DFT (PBEsol) gives Pt2RhAl (P4/mmm) an average volume per atom of 14.2 Å3/atom.

DFT-LDA gives Ga5AlP4Sb2 (Pmm2) (-1.5% biaxial strain in the (001) plane) a calculated E_gap of 0.22 eV.

r2SCAN meta-GGA predicts that weberite-type TaLa3O7 (Cmcm) ([010] axis strained uniaxially by -3%) has a strain energy per atom of 6.322 meV atom⁻¹ and a longitudinal stress in uniaxial tension (+) or compression (−) of -4.575 GPa.

SevenNet-0 (machine-learned potential) gives In3GaSbAs3 (Amm2) (+3.6% biaxial strain in the (100) plane, other dimensions held) a frequency of the lowest Γ-point optical mode (negative values denote imaginary frequencies) of 48.96 cm⁻¹.

PBEsol+DMFT predicts that tetragonal intermetallic PdNiGaAl (P4mm) has a long-time d-shell moment in the paramagnet (maximum over sites) of 0.046 μ_B, a maximum equal-time d-shell moment of 0.940 μ_B and a quasiparticle mass enhancement factor m*/mb of 1.092.

PBEsol+DMFT gives trigonal Mo2TiSiC4 (P3m1) a calculated E_gap of 0.00 eV.

GW (G0W0 from HSE06) predicts that Hf3SnS8 (P2) has a calculated direct band gap of 1.509 eV.

rev-vdW-DF2 predicts that cinnabar (HgS) (P3221) (+1% biaxial strain in the (0001) plane) has a strain energy per atom of 0.462 meV atom⁻¹ and a direction-averaged in-plane stress σip (positive for tension) of 0.320 GPa.

HSE06 hybrid DFT gives CsKRb2Mg4As4 (I4mm) (remark: without LO-TO splitting) a highest phonon wavenumber at q = 0 (without LO–TO splitting) of 309 cm⁻¹.

vdW-DF-cx predicts that CoPtO2 delafossite ((0001) in-plane biaxial strain of -1.2%) has an average volume per atom of 10.0 Å3/atom.

vdW-DF2 gives Ba2CoAgC (P4/mmm) (at 6 GPa) a frequency of the lowest Γ-point optical mode (negative values denote imaginary frequencies) of 36.22 cm⁻¹.

r2SCAN meta-GGA gives trigonal Ti2TaSiC4 (P3m1) (P = 4.5 GPa) (remark: without LO-TO splitting) a highest phonon wavenumber at q = 0 (without LO–TO splitting) of 766 cm⁻¹.

DFT (PBEsol) gives hexagonal intermetallic Ru2Pt (P-6m2) a frequency of the lowest Γ-point optical mode (negative values denote imaginary frequencies) of 66.36 cm⁻¹.

DFT (PBEsol) gives monoclinic Al2GaInSbAs3 (Cm) a K0 of 61 GPa.

r2SCAN+D3(BJ) predicts that Au2N2C2SO (Pm) has an average volume per atom of 17.6 Å3/atom.

SCAN gives Ba2Sr2P2O (I4/mmm) (remark: doubtful: it includes the strain energy of another functional's geometry) a ΔHf of -1.81 eV/atom.

PET-OMat-S (machine-learned potential) predicts that orthorhombic intermetallic Cs4Cu3Ag (Pmm2) (+2% equibiaxial strain in (001), other strain components zero) has a strain energy per atom of 2.539 meV atom⁻¹ and a direction-averaged in-plane stress σip (positive for tension) of 0.466 GPa.

PET-MAD-S 1.6 (machine-learned potential) predicts that tetragonal tungsten silicide WSi (P4/nmm) has an average volume per atom of 13.9 Å3/atom.

SOGGA11 gives GeS2 (P42/mnm) a calculated E_gap of 0.00 eV. Measurements on GeS2 (phase not stated) find a band gap of 3.4 eV.

DFT (PBEsol) gives orthorhombic AlB3P2As2 (Cmm2) (constrained to the AlB3P2Sb2 lattice) a frequency of the lowest Γ-point optical mode (negative values denote imaginary frequencies) of 147.9 cm⁻¹.

HSE06 hybrid DFT gives tetragonal lanthanum manganese zinc nitride La6MnZnN2 (I4/mmm) (remark: doubtful) an average volume per atom of 25.6 Å3/atom.

r2SCAN meta-GGA predicts that triclinic YCdRbBr5Cl (P1) ([001] axis strained uniaxially by +2%) has a longest Y bond length in the first coordination shell of 2.813 Å and an average transverse strain of -0.442 %.

HSE06 hybrid DFT gives rhombohedral intermetallic PdIn2 (R-3m) a ΔHf of -0.36 eV/atom.

HSE06 hybrid DFT gives trigonal sodium lithium rhodium hydride Na2LiRhH6 (P-3m1) ((0001) in-plane biaxial strain of -1.6%) a (0001) out-of-plane strain of -0.069 %.

r2SCAN+SOC gives tetragonal scandium sulfide Sc2S (I4/mmm) an average volume per atom of 17.5 Å3/atom.

PET-MAD-S 1.6 (machine-learned potential) gives tetragonal LaSi2Al2 (I4/mmm) (remark: without LO-TO splitting) a highest phonon wavenumber at q = 0 (without LO–TO splitting) of 343 cm⁻¹.

HSE06 hybrid DFT predicts that tetragonal lithium barium titanium oxide Li2BaTiO4 (I-42m) has a calculated E_gap of 6.08 eV.

r2SCAN+D3(BJ)-ATM predicts that Sr2PdPtP2 (Pc) has an average volume per atom of 21.3 Å3/atom.

r2SCAN meta-GGA gives Sr (Fm-3m) an average volume per atom of 56.6 Å3/atom. When it is measured, the volume is 56.32 Å³/atom (diffraction).

PET-MAD-S 1.6 (machine-learned potential) gives trigonal Zr2CN4 (P-3m1) an elastic constant C44 of 16.27 GPa, a Poisson's ratio (Voigt–Reuss–Hill average) of 0.400, a speed of sound (longitudinal, polycrystalline) of 6.830 km s⁻¹, a transverse sound velocity vt of the polycrystalline aggregate of 2.790 km s⁻¹ and a Debye temperature ΘD from the average sound velocity of 404.4 K.

HSE06 hybrid DFT gives hexagonal copper zinc germanide CuZn2Ge (P63/mmc) a ΔHf of 0.13 eV/atom.

r2SCAN meta-GGA predicts that tetragonal mercury zinc tin antimonide HgZnSn2Sb4 (I-4) (P = 4.5 GPa) (remark: without LO-TO splitting) has a highest phonon wavenumber at q = 0 (without LO–TO splitting) of 216 cm⁻¹.